Calculated properties

As measured, Al2O3 (phase not stated) has a density of 3.98 g/cm³ (single crystal, whisker). Calculations on CaIrO3-type aluminum(III) oxide with HSE06 yield a lattice constant a of 2.645 Å, a lattice constant b of 8.837 Å, a lattice constant c of 6.959 Å, a density of 4.163 g/cm³, a mean distance to the nearest neighbour of 1.859 Å and a shortest distance from Al to its first shell of neighbours of 1.857 Å.
With r²SCAN+D3(BJ), we obtain for HfO3 [Cmcm] (+1% biaxial strain in the (010) plane) a lattice constant a of 4.035 Å, a lattice constant b of 14.28 Å, a lattice constant c of 3.240 Å, a density of 8.062 g/cm³, a mean distance to the nearest neighbour of 1.827 Å and a shortest distance from O to its first shell of neighbours of 1.504 Å.
With r²SCAN+D3(BJ), we obtain for trigonal Hf2TaS5Te [No. 156] ((0001)-plane biaxial strain: -0.8%) a lattice constant a of 3.550 Å, a lattice constant c of 18.29 Å, a density of 6.871 g/cm³, a mean distance to the nearest neighbour of 2.545 Å, a shortest distance from S to its first shell of neighbours of 2.486 Å and a longest distance from S to its first shell of neighbours of 2.525 Å.
Calculations on InGaSb2 [P4/mmm] (+2% uniaxial strain along [110]) with r2SCAN yield a lattice constant a of 4.219 Å, a density of 6.725 g/cm³ and a longest distance from Sb to its first shell of neighbours of 3.020 Å.
Calculations on rhombohedral K2Li2SrP2 [No. 166] ((0001)-plane biaxial strain: -1%) with r2SCAN yield a lattice constant a of 4.461 Å, a lattice constant c of 37.36 Å, a density of 1.869 g/cm³, a mean distance to the nearest neighbour of 2.862 Å, a shortest distance from K to its first shell of neighbours of 3.262 Å and a longest distance from K to its first shell of neighbours of 3.266 Å.
With r2SCAN, we obtain for orthorhombic Ti3MoCo2Si3 [No. 38] ((001)-plane biaxial strain: -2%) a lattice constant a of 3.378 Å, a lattice constant b of 10.55 Å, a lattice constant c of 6.636 Å, a density of 6.204 g/cm³, a mean distance to the nearest neighbour of 2.388 Å and a shortest distance from Co to its first shell of neighbours of 2.246 Å.
With r2SCAN, we obtain for orthorhombic RuNiCu5Al [No. 25] (at a pressure of 2 GPa) a lattice constant a of 4.151 Å, a lattice constant b of 5.141 Å, a lattice constant c of 4.430 Å, a density of 8.862 g/cm³, a mean distance to the nearest neighbour of 2.496 Å and a shortest distance from Al to its first shell of neighbours of 2.530 Å.
With r2SCAN, we obtain for Ba2Cu2AsSbF2 [P4mm] (+1.2% biaxial strain in the (001) plane) a lattice constant a of 4.378 Å, a lattice constant c of 9.105 Å, a density of 6.055 g/cm³, a mean distance to the nearest neighbour of 2.574 Å, a shortest distance from F to its first shell of neighbours of 2.641 Å and a longest distance from F to its first shell of neighbours of 2.664 Å.
Calculations on trigonal TiMoS2Se2 [No. 156] (uniaxial strain ε = +3% along [11-20]) with r²SCAN+D3(BJ) yield a lattice constant a of 3.315 Å, a lattice constant c of 12.44 Å, a density of 5.036 g/cm³, a mean distance to the nearest neighbour of 2.450 Å, a shortest distance from S to its first shell of neighbours of 2.402 Å and a longest distance from S to its first shell of neighbours of 2.444 Å.
Calculations on monoclinic Hf2PtS2Se4 [No. 8] (uniaxial strain ε = -2% along [001]) with r²SCAN+D3(BJ) yield a lattice constant a of 13.95 Å, a lattice constant b of 3.684 Å, a lattice constant c of 8.439 Å, a density of 7.452 g/cm³, a mean distance to the nearest neighbour of 2.511 Å and a shortest distance from Se to its first shell of neighbours of 2.516 Å.
Calculations on trigonal Ru3RhCo6 [No. 156] (uniaxial strain ε = +4.5% along [1-100]) with PBEsol yield a lattice constant a of 2.672 Å, a lattice constant c of 19.90 Å, a density of 10.56 g/cm³, a mean distance to the nearest neighbour of 2.468 Å, a shortest distance from Rh to its first shell of neighbours of 2.560 Å and a longest distance from Rh to its first shell of neighbours of 2.672 Å.
Calculations on tetragonal WRuCu [No. 107] ((110)-plane biaxial strain: -2%) with r2SCAN yield a lattice constant a of 3.125 Å, a lattice constant c of 8.230 Å, a density of 14.40 g/cm³, a mean distance to the nearest neighbour of 2.567 Å, a shortest distance from W to its first shell of neighbours of 2.573 Å and a longest distance from W to its first shell of neighbours of 3.125 Å.
Measurements on CuO (tenorite, C2/c) find a density of 6.509 g/cm³ (X-ray). With r²SCAN+rVV10, we obtain for orthorhombic copper monoxide [No. 64] (optimized starting from the Cmca phase) a lattice constant a of 3.904 Å, a lattice constant b of 5.209 Å, a lattice constant c of 7.836 Å, a density of 6.631 g/cm³, a mean distance to the nearest neighbour of 1.962 Å and a shortest distance from Cu to another atom of 1.962 Å.
Calculations on monoclinic Ge6SSe4Te [No. 8] (at a pressure of 4.5 GPa) with HSE06 yield a lattice constant a of 20.85 Å, a lattice constant b of 3.883 Å, a lattice constant c of 6.699 Å, a density of 5.880 g/cm³, a mean distance to the nearest neighbour of 2.596 Å and a shortest distance from S to its first shell of neighbours of 2.500 Å.
Calculations on monoclinic Pb2Sn2S3Te [No. 8] with PBEsol yield a lattice constant a of 14.01 Å, a lattice constant b of 4.206 Å, a lattice constant c of 7.248 Å, a density of 6.896 g/cm³, a mean distance to the nearest neighbour of 2.853 Å and a β of the conventional cell of 99.16 °.
Measurements on C18H10Cl2 (P-1) find a = 3.861, b = 8.664, c = 19.686 Å (single crystal, 293 K, single-crystal X-ray diffraction, on the paper's own axes). With HSE06+D3, we obtain for triclinic C18H10Cl2 [No. 2] (at a pressure of 2 GPa) a lattice constant a of 3.630 Å, a lattice constant b of 8.315 Å, a lattice constant c of 19.09 Å, a density of 1.733 g/cm³, a mean distance to the nearest neighbour of 1.205 Å and a shortest distance from Cl to its first shell of neighbours of 1.711 Å.
With r2SCAN, we obtain for tetragonal Ca2Au5Al2 [No. 123] a lattice constant a of 4.605 Å, a lattice constant c of 8.628 Å, a density of 10.16 g/cm³, a mean distance to the nearest neighbour of 2.717 Å, a shortest distance from Au to its first shell of neighbours of 2.524 Å and a longest distance from Au to its first shell of neighbours of 3.256 Å.
In the lab, Ti2GaC (P63/mmc) shows a = 3.07, c = 13.52 Å (MAX phase). Calculations on MAX-phase Ti2GaC with r2SCAN yield a lattice constant a of 3.071 Å, a lattice constant c of 13.36 Å, a density of 5.401 g/cm³, a mean distance to the nearest neighbour of 2.288 Å, a shortest distance from C to its first shell of neighbours of 2.110 Å and a longest distance from C to its first shell of neighbours of 2.110 Å.
In experiments on C20H17ClN2O4 (P1), a = 5.711, b = 9.011, c = 9.451 Å (single crystal, 296 K, single-crystal X-ray diffraction, on the paper's own axes). Calculations on triclinic C20H17ClN2O4 [No. 1] (at a pressure of 4.5 GPa) with rVV10 yield a lattice constant a of 5.073 Å, a lattice constant b of 8.800 Å, a lattice constant c of 8.887 Å, a density of 1.778 g/cm³, a mean distance to the nearest neighbour of 1.167 Å and a shortest distance from O to its first shell of neighbours of 1.464 Å.
In experiments on S (octahedral (orthorhombic), Fddd), the density is 2.07 g/cm³ (273 K). Calculations on S [C2/c] with r²SCAN+D3(BJ) yield a lattice constant a of 19.21 Å, a lattice constant b of 9.461 Å, a lattice constant c of 8.788 Å, a density of 2.171 g/cm³, a mean distance to the nearest neighbour of 2.048 Å and a β of the conventional cell of 100.8 °.
With r2SCAN, we obtain for tetragonal Hf2IrRhCo2Ga2 [No. 115] a lattice constant a of 4.357 Å, a lattice constant c of 6.183 Å, a density of 12.86 g/cm³ and a mean distance to the nearest neighbour of 2.669 Å.
When unstrained Ti2Cu3 (Ti2Cu3 type, P4/nmm) is measured, a = 3.137 Å. With r2SCAN, we obtain for tetragonal Ti2Cu3 [No. 129] ((001)-plane biaxial strain: +2.4%) a lattice constant a of 3.193 Å, a lattice constant c of 13.64 Å, a density of 6.841 g/cm³, a mean distance to the nearest neighbour of 2.601 Å, a shortest distance from Cu to its first shell of neighbours of 2.573 Å and a longest distance from Cu to its first shell of neighbours of 3.193 Å.
With PBEsol, we obtain for orthorhombic IrCo5Ag2 [No. 38] a lattice constant a of 4.197 Å, a lattice constant b of 5.428 Å, a lattice constant c of 8.879 Å, a density of 11.54 g/cm³, a mean distance to the nearest neighbour of 2.466 Å and a shortest distance from Co to its first shell of neighbours of 2.380 Å.
Calculations on Ga4AlAs5 [I-4] (+0.5% biaxial strain in the (001) plane) with r2SCAN yield a lattice constant a of 9.009 Å, a lattice constant c of 5.644 Å, a density of 4.933 g/cm³, a mean distance to the nearest neighbour of 2.458 Å, a shortest distance from Al to its first shell of neighbours of 2.458 Å and a longest distance from Al to its first shell of neighbours of 2.458 Å.